With r2SCAN+SOC, we obtain for an ultrathin sheet of Zr<sub>2</sub>S<sub>2</sub>SeTe (in-plane ε<sub>xx</sub> = ε<sub>yy</sub> = +3%) (remark: doubtful) an ionization energy of 5.50 eV.

Calculations on B20 MnSi (P2<sub>1</sub>3) (-1.5% (001) biaxial strain, out-of-plane dimension fixed) with DFT (PBEsol) yield a net magnetization of 0.46 Bohr magnetons per atom. Experiment gives unstrained MnSi (P213) a saturation moment per atom of 0.2 μB (magnetization measurement).

Calculations on MnBi2Se4 (C2/m) (-0.5% biaxial strain in the (001) plane) with DFT (PBEsol) yield a longest Mn–neighbour distance in the first coordination sphere of 2.714 Å and an ε<sub>⊥</sub> (normal to the (001) plane) of 0.518 %.

With DFT (PBE), we obtain for Hf<sub>3</sub>GeO<sub>8</sub> (P-43m) (-2% equibiaxial strain in (111)) a calculated bandgap energy of 4.38 eV.

With AM05+U, we obtain for ordered Mg<sub>0.5</sub>Zn<sub>0.5</sub>O (P3m1) (P3m1-ordered, unlike-pair fraction 33%) (remark: doubtful: it includes the strain energy of another functional's geometry) a configurational energy relative to the ordered P3m1 structure containing 17% unlike pairs of -2.361 meV per atom.

With DFT (PBEsol), we obtain for AgAsO<sub>2</sub> (P4mm) (at 1.5 gigapascals) a lowest zone-center optical phonon frequency (negative if imaginary) of -88.31 cm-1.

With PET-MAD-S 1.6 (machine-learned potential), we obtain for an ultrathin sheet of ZrS<sub>2</sub> (uniaxial strain ε<sub>xx</sub> = +0.75%, x ∥ shortest lattice vector) a total energy per atom referenced to zero strain of 0.469 meV per atom and a 2D uniaxial stress σ (positive in tension) of 0.524 N/m.

Calculations on InAlP2 (F-43m) with PET-OMat-S (machine-learned potential) yield a mean atomic volume of 23.5 Å³/atom.

With DFT (PBEsol), we obtain for Ni<sub>3</sub>O<sub>4</sub> spinel (+3% equibiaxial strain in (001)) a D(E) averaged from about 0.4 eV below to about 0.4 eV above E<sub>F</sub> of 0.669 states/eV per atom, a total energy per atom referenced to zero strain of 10.79 meV per atom and a ⟨σ<sub>∥</sub>⟩ (tension positive) of 5.735 GPa.

Calculations on Sc<sub>2</sub>GaN<sub>3</sub> (P-3m1) with DFT (PBEsol) yield a formation energy from the elements of -1.43 eV atom⁻¹.

Calculations on La<sub>2</sub>PtO<sub>4</sub> (I4/mmm) (at the lattice parameters of La<sub>2</sub>NiO<sub>4</sub>) with DFT (PBEsol) yield a ⟨d<sub>NN</sub>⟩ of 2.016 Å and a mean distance between the platinum site and the 4 closest atoms of 1.877 Å.

Calculations on ScGa<sub>2</sub>AlO<sub>6</sub> (R3) with SevenNet-l3i5 (machine-learned potential) yield a mean atomic volume of 10.1 Å³/atom.

With DFT-LDA, we obtain for In<sub>2</sub>Ga<sub>2</sub>P<sub>3</sub>As (Pmm2) a mean atomic volume of 23.0 Å³/atom.

With PET-MAD-S 1.6 (machine-learned potential), we obtain for β-Li2TiO3 (C2/c) (+2% biaxial strain in the (100) plane) a mean atomic volume of 9.0 Å³/atom. Experimentally, unstrained Li2TiO3 (C2/c) has a volume of 8.86 Å³/atom (diffraction).

With PBE+U, we obtain for KNaCoO<sub>2</sub> (Cccm) a maximum atom-resolved spin moment of 2.580 Bohr magnetons.

Calculations on Na<sub>3</sub>Li<sub>3</sub>Cl<sub>4</sub>I<sub>2</sub> (P2/m) (-3% equibiaxial strain in (100)) with DFT (PBEsol) yield a calculated minimum direct band gap of 2.923 eV.

Calculations on Fe<sub>3</sub>In<sub>2</sub> (R-3m) (+0.5% equibiaxial strain in (0001)) with vdW-DF-C09 yield a D(E) averaged from about 0.2 eV below to about 0.2 eV above E<sub>F</sub> of 0.860 states/eV per atom, a spin polarisation near the Fermi level of -48.65 % and a maximum atom-resolved spin moment of 2.018 Bohr magnetons.

Calculations on NbOI<sub>2</sub> (C2) (uniaxial strain ε = -1% along [001]) with r2SCAN+rVV10 yield a total energy per atom referenced to zero strain of 0.776 meV per atom and an axial stress under uniaxial loading (tensile positive) of -0.951 GPa.

Calculations on ZrNbTa2Si4 (Pmmm) (at 3 GPa) with DFT (PBEsol) yield a mean atomic volume of 15.6 Å³/atom.

Calculations on CoPdNi<sub>2</sub> (I-4m2) (at the lattice parameters of PtPdNi<sub>2</sub>) with DFT (PBEsol) yield a net magnetization of 0.88 Bohr magnetons per atom.

Calculations on Mg<sub>3</sub>MnO<sub>4</sub> (C2/m) with LDA+U yield a calculated bandgap energy of 2.59 eV.

With DFT (PBE), we obtain for ordered Ge<sub>0.25</sub>Si<sub>0.75</sub> (P-4m2) a calculated bandgap energy of 0.38 eV.

Calculations on Na<sub>2</sub>NiCrF<sub>7</sub> (Imma) with PBE+U yield a maximum atom-resolved spin moment of 2.930 Bohr magnetons.

With DFT-LDA, we obtain for KFeSe<sub>2</sub> (C2/c) (+1.5% (001) biaxial strain, out-of-plane dimension fixed) a calculated bandgap energy of 0.35 eV.

Calculations on Ni<sub>2</sub>HgSn (P-3m1) with PET-OMat-S (machine-learned potential) yield a mean atomic volume of 17.5 Å³/atom.

Calculations on cuprite (Cu<sub>2</sub>O) with SevenNet-l3i5 (machine-learned potential) yield a mean atomic volume of 13.1 Å³/atom. In the lab, it shows a volume of 12.96 Å³/atom (diffraction).

Calculations on ZrSi<sub>2</sub>O<sub>6</sub> (C222) with rev-vdW-DF2 (remark: doubtful: it includes the strain energy of another functional's geometry) yield a formation energy from the elements of -3.04 eV atom⁻¹.

With PBEsol+U, we obtain for MgEr (Pm-3m) a D(E) averaged from about 0.2 eV below to about 0.2 eV above E<sub>F</sub> of 1.301 states/eV per atom, a Fermi-surface average of v<sub>F</sub> of 2.770 10⁵ m/s, a spin polarisation near the Fermi level of -14.58 % and a maximum atom-resolved spin moment of 3.006 Bohr magnetons.

With DFT (PBEsol), we obtain for InGa<sub>2</sub>N<sub>3</sub> (P3m1) (-2% equibiaxial strain in (0001)) a mean atomic volume of 12.3 Å³/atom.

With HSE06@PBE, we obtain for Pb<sub>2</sub>ZrSnO<sub>6</sub> (R3m) a calculated bandgap energy of 4.08 eV.

Calculations on MoSiC<sub>2</sub> (P3m1) (+3% (10-10) biaxial strain, out-of-plane dimension fixed) with PET-MAD-S 1.6 (machine-learned potential) yield a lowest zone-center optical phonon frequency (negative if imaginary) of 165.4 cm-1.

Calculations on ZrBr<sub>4</sub> (P2/c) (+1.5% equibiaxial strain in (001)) with DFT-LDA (remark: doubtful) yield an electron effective mass of 2.20 m0.